trigonal ordered Al0.5Ga0.5N [P-3m1, No. 164] by SevenNet-l3i5 (machine-learned potential) -> elastic constant C44 98.69 GPa, Poisson's ratio (Hill average) 0.284, longitudinal speed of sound in a polycrystal 8.436 km/s, transverse speed of sound in a polycrystal 4.630 km/s, elastic Debye temperature 736.9 K
tetragonal Rb5CuO2Te [P4/mmm, No. 123], cell parameters taken from Cs5CuO2Te by r²SCAN -> calculated band gap 0.88 eV
Fe3Al [Fm-3m], +1.5% uniaxial strain along [110], other dimensions held by DFT-LDA -> density of states within about 0.2 eV of the Fermi level 1.113 states/eV per atom, mean Fermi velocity 1.919 10⁵ m/s, spin polarisation near the Fermi level 2.27 %, largest spin moment on one atom 2.205 μB, magnetocrystalline anisotropy (positive for an easy axis) 0.010 meV/atom, magnetocrystalline anisotropy per volume (positive for an easy axis) 0.144 MJ/m³; vs experimental value: unstrained Fe3Al (Fe3Al-type ordered, Fm-3m): magnetic anisotropy constant -0.008 MJ/m³ (298 K, K1, annealed, ordered); unstrained Fe3Al (Fm-3m): ordered moment 1.5 μB (for Fe)
orthorhombic Cu4Cd2HfSnS8 [Amm2, No. 38], ε_[100] = -0.8%, uniaxial by HSE -> calculated smallest direct gap 1.737 eV, energy relative to the unstrained cell 0.155 meV/atom, uniaxial stress, positive in tension -0.595 GPa
monoclinic La4IrRh3Au2 [Cm, No. 8] by r²SCAN -> lattice constant a 8.008 Å, lattice constant b 7.884 Å, lattice constant c 7.629 Å, density 10.37 g/cm³, mean distance to the nearest neighbour 2.785 Å, β of the conventional cell 105.3 °
orthorhombic Mn4Fe5Si3 [Imm2, No. 44] by r²SCAN -> formation energy -0.20 eV per atom
monoclinic ordered In0.625Ga0.375As [C2/m, No. 12] by r²SCAN -> bulk modulus 74 GPa
rhombohedral NaBiTi2O6 [R3, No. 146], biaxial ε_∥ = +2.4%, (0001) plane by PBEsol+U (remark: doubtful) -> hole mass (harmonic mean over directions) 2.247 m_e
Ni2In-type SrF2 [P63/mmc], at 12 GPa by r²SCAN -> calculated smallest direct gap 7.416 eV
SrPdSb2O6 [R3] by r²SCAN -> calculated smallest direct gap 0.930 eV
Sr2YBiO2Te3 [Cm], -1.2% biaxial strain in the (001) plane by GGA-PBEsol -> volume 26.5 Å³ per atom
orthorhombic TaReTe4 [Amm2, No. 38] by r2SCAN+rVV10 -> calculated band gap 0.00 eV
rhombohedral RuNiF6 [R-3, No. 148] by MACE-MPA-0 (machine-learned potential) -> shear modulus (Hill average) 29.10 GPa, Young's modulus (Hill average) 59.65 GPa, Poisson's ratio (Hill average) 0.025, longitudinal speed of sound in a polycrystal 3.702 km/s, transverse speed of sound in a polycrystal 2.584 km/s, elastic Debye temperature 355.1 K
tetragonal EuCuAs [I41md, No. 109] by SevenNet-0 (machine-learned potential) -> formation energy -0.85 eV per atom
cubic WIrNi4 [F-43m, No. 216], biaxial ε_∥ = -1.5%, (001) plane by MACE-MPA-0 (machine-learned potential) -> energy relative to the unstrained cell 9.298 meV/atom, mean in-plane stress, positive in tension -8.430 GPa
monoclinic B6As5Sb [Pm, No. 6], biaxial ε_∥ = -1%, (100) plane by GGA-PBEsol -> hole mass (harmonic mean over directions) 0.237 m_e, energy relative to the unstrained cell 3.071 meV/atom, mean in-plane stress, positive in tension -3.434 GPa
triclinic Ag2Mo2O7 by r²SCAN -> bulk modulus 65 GPa
trigonal ordered Mg0.25Zn0.75S0.25Se0.75 [P3m1, No. 156] by PET-OMat-S (machine-learned potential) -> elastic constant C44 19.16 GPa, Poisson's ratio (Hill average) 0.313, longitudinal speed of sound in a polycrystal 4.458 km/s, transverse speed of sound in a polycrystal 2.328 km/s, elastic Debye temperature 270.5 K
tetragonal Pb4ZnS5 [I4, No. 79] by LAK (remark: doubtful: the cell isn't fully relaxed) -> volume 26.6 Å³ per atom
Bi8O8Te3S [P4/mmm] by MACE-MPA-0 (machine-learned potential) -> volume 19.9 Å³ per atom
triclinic C6H4ClN3 [P-1, No. 2] by r2SCAN+D3(BJ) -> volume 10.4 Å³ per atom; vs experimental value: volume 10.63 Å³/atom (100 K, diffraction)
rhombohedral GdOH [R-3m, No. 166], biaxial ε_∥ = -1.5%, (0001) plane by HSE -> magnetic moment 2.33 μB per atom
monoclinic ScAuGa [C2/m, No. 12] by GGA-PBEsol -> formation energy -0.76 eV per atom
monoclinic ordered Cd0.125Hg0.375Mg0.5S0.25Se0.75 [Cm, No. 8], ε_[010] = -1%, uniaxial by GGA-PBEsol -> calculated band gap 0.25 eV
monoclinic Mg2NbN3 [C2/c, No. 15] by GGA-PBEsol -> elastic Debye temperature 595.1 K
tetragonal LaPtIn4Ga2 [P4/mmm, No. 123], biaxial ε_∥ = +3%, (001) plane by r²SCAN -> strain normal to the (001) plane -2.868 %
trigonal CoPtNiSi6 [P3m1, No. 156] by MACE-MPA-0 (machine-learned potential) (remark: without LO-TO splitting) -> highest zone-center phonon 363 cm⁻¹
cubic Rb2KNF6 [Fm-3m, No. 225] by GGA-PBEsol (remark: without LO-TO splitting) -> highest zone-center phonon 482 cm⁻¹
cubic ZrRuFeGe [F-43m, No. 216] by GGA-PBEsol -> volume 14.1 Å³ per atom
monoclinic ordered Hf0.75Ti0.25RhSi [Cm, No. 8] by HSE12 -> density of states within about 0.4 eV of the Fermi level 0.450 states/eV per atom
orthorhombic CsUAuS3 [Cmcm, No. 63] by PET-OMat-S (machine-learned potential) (remark: without LO-TO splitting) -> highest zone-center phonon 295 cm⁻¹
orthorhombic TiSiGe [Amm2, No. 38] by r²SCAN -> longest distance from Ge to its first shell of neighbours 3.253 Å